Computed values

Task: estimate the PET-MAD-S 1.6 (machine-learned potential) result for Ge5Si (Imm2, No. 44) (remark: without LO-TO splitting).
Answer: highest-frequency Γ mode without LO–TO splitting 383 cm⁻¹

Q: What does MACE-MPA-0 (machine-learned potential) give for La2TiFeO6 (P4/mmm) (remark: without LO-TO splitting)?
A: The highest-frequency Γ mode without LO–TO splitting is 604 cm⁻¹.

Task: estimate the PET-OMAD-S (machine-learned potential) result for BiTe (Fm-3m, No. 225) (under biaxial strain of +1.5% in the (110) plane, other dimensions fixed) (remark: without LO-TO splitting).
Answer: highest-frequency Γ mode without LO–TO splitting 100 cm⁻¹
When BiTe (P-3m1) is measured, the highest zone-centre phonon is 128 cm⁻¹ (film, Raman at room temperature).

Task: estimate the DFT-PBE result for Li2PdH4 (I4/mmm, No. 139) (remark: without LO-TO splitting).
Answer: highest-frequency Γ mode without LO–TO splitting 1883 cm⁻¹

Task: estimate the DFT-PBEsol result for ordered Mg0.5Zn0.5O (Cm, No. 8) (under an applied pressure of 3 GPa) (remark: without LO-TO splitting).
Answer: highest-frequency Γ mode without LO–TO splitting 563 cm⁻¹

Task: estimate the PET-MAD-S 1.6 (machine-learned potential) result for CsCl-type AgLa ((001) biaxial strain, ε = +2%) (remark: without LO-TO splitting).
Answer: highest-frequency Γ mode without LO–TO splitting 91 cm⁻¹

Task: estimate the PBE+D3(BJ) result for ordered ZnSe0.5S0.5 (P-4m2, No. 115) (remark: without LO-TO splitting).
Answer: highest-frequency Γ mode without LO–TO splitting 289 cm⁻¹

Task: estimate the MACE-MPA-0 (machine-learned potential) result for Mg2AsBr (R3m, No. 160) (remark: without LO-TO splitting).
Answer: highest-frequency Γ mode without LO–TO splitting 332 cm⁻¹